Simulation summary

NaGaAl₂As₂Se₂ (space group P4̄m2, No. 115) was studied in r²SCAN, where its elastic shear modulus equals 14 GPa and its Young's modulus of elasticity equals 38 GPa.
Tl₃In₂O₅(OH)₅ (space group Pmn2₁, No. 31) was studied in r2SCAN+rVV10, where its elastic shear modulus equals 47 GPa and its Young's modulus of elasticity equals 125 GPa.
Within r2SCAN+rVV10, Bi2Sb2TeSe5 (space group Pm) is found to have an elastic shear modulus of 20 GPa and a Young's modulus of elasticity of 50 GPa.
Within PBEsol, MoRe₂Si (space group Fm3̄m, No. 225) is found to have an elastic shear modulus of 77 GPa and a Young's modulus of elasticity of 213 GPa.
Within r2SCAN+rVV10, In₅Se₆ (space group C2/m, No. 12) is found to have an elastic shear modulus of 26 GPa and a Young's modulus of elasticity of 68 GPa.
Within r²SCAN, PbSc₂O₂ (space group I4/mmm, No. 139) is found to have an elastic shear modulus of 30 GPa and a Young's modulus of elasticity of 80 GPa.
Ra₂Sr₂Ag₂PbBi₂Te₆ (space group R3̄m, No. 166) was studied in r2SCAN+rVV10, where its elastic shear modulus equals 16 GPa and its Young's modulus of elasticity equals 41 GPa.
Within r²SCAN, Sc₂Co₄H (space group R3m, No. 160) is found to have an elastic shear modulus of 50 GPa and a Young's modulus of elasticity of 134 GPa.
In₄C₃PH₁₁F₁₂ (space group Cm, No. 8) was studied in r²SCAN, where its elastic shear modulus equals 23 GPa and its Young's modulus of elasticity equals 59 GPa.
TbMo₂Fe₁₀ (space group Immm, No. 71) was studied in PBEsol, where its elastic shear modulus equals 81 GPa and its Young's modulus of elasticity equals 209 GPa.
YVSi (space group P4/nmm, No. 129) was studied in r²SCAN, where its elastic shear modulus equals 59 GPa and its Young's modulus of elasticity equals 149 GPa.
Within r²SCAN, C14 ScFe₂ (space group P6₃/mmc, No. 194) is found to have an elastic shear modulus of 54 GPa and a Young's modulus of elasticity of 139 GPa.
Within r²SCAN, CaF2 (space group P-62m) is found to have an elastic shear modulus of 47 GPa and a Young's modulus of elasticity of 122 GPa. Experimentally, CaF2 (Fm-3m) has a shear modulus of 42.7 GPa (polycrystal, 298 K, Hill average computed from single-crystal elastic constants) and a Young's modulus of 110 GPa.
Cs4Ag2VPS8 (space group P1) was studied in r²SCAN, where its elastic shear modulus equals 6 GPa and its Young's modulus of elasticity equals 16 GPa.
Within r2SCAN+rVV10, MgSnAsP (space group I2₁2₁2₁, No. 24) is found to have an elastic shear modulus of 27 GPa and a Young's modulus of elasticity of 70 GPa.
Within r2SCAN+U, CuNi₂O₄ (space group C2/c, No. 15) is found to have an elastic shear modulus of 68 GPa and a Young's modulus of elasticity of 177 GPa.
Within r²SCAN, NbRuSb half-Heusler is found to have an elastic shear modulus of 73 GPa and a Young's modulus of elasticity of 194 GPa.
monoclinic SFWO was studied in r2SCAN+U, where its elastic shear modulus equals 52 GPa and its Young's modulus of elasticity equals 140 GPa.
Within r²SCAN, MnCoIrSi (space group P4/nmm, No. 129) is found to have an elastic shear modulus of 120 GPa and a Young's modulus of elasticity of 310 GPa.
CaNbO₃ (space group Pnma, No. 62) was studied in r²SCAN, where its elastic shear modulus equals 83 GPa and its Young's modulus of elasticity equals 215 GPa.
Pb₂PoS (space group R3̄m, No. 166) was studied in r²SCAN, where its elastic shear modulus equals 20 GPa and its Young's modulus of elasticity equals 52 GPa.
NiTeO₄ (space group Pnc2, No. 30) was studied in r2SCAN+U, where its elastic shear modulus equals 96 GPa and its Young's modulus of elasticity equals 241 GPa.
Cs₁₀CrO₅(N₃)₅F (space group P1, No. 1) was studied in r2SCAN+rVV10, where its elastic shear modulus equals 5 GPa and its Young's modulus of elasticity equals 14 GPa.
Cs3(TeO3)I (space group P3) was studied in r²SCAN, where its elastic shear modulus equals 4 GPa and its Young's modulus of elasticity equals 11 GPa.